{"formula": "Sn4Hg2SeS2Te3", "sg": "Pm", "xc": "SCAN+rVV10", "remark": "doubtful: it includes the strain energy of another functional's geometry", "energy of mixing from Sn4Hg2S3Te3 and Sn4Hg2Se3Te3 in the Pm structure [meV/atom]": 2.242}
{"formula": "NiO₄W", "sg": "P2₁/c, no. 14", "xc": "PET-OMat-S (machine-learned potential)", "volume [Å³ per atom]": 11.4, "experimental value": "NiO4W (P2/c): volume = 10.65 Å³/atom (diffraction)"}
{"formula": "Co₄FeNi₃", "sg": "P-6m2, no. 187", "xc": "PBEsol", "remark": "doubtful", "energy of mixing from CoNi and CoFe in the P-6m2 structure [meV/atom]": -30.85}
{"formula": "AsNi₅Pb", "sg": "P4/mmm, no. 123", "xc": "r²SCAN", "computed band gap [eV]": 0.00}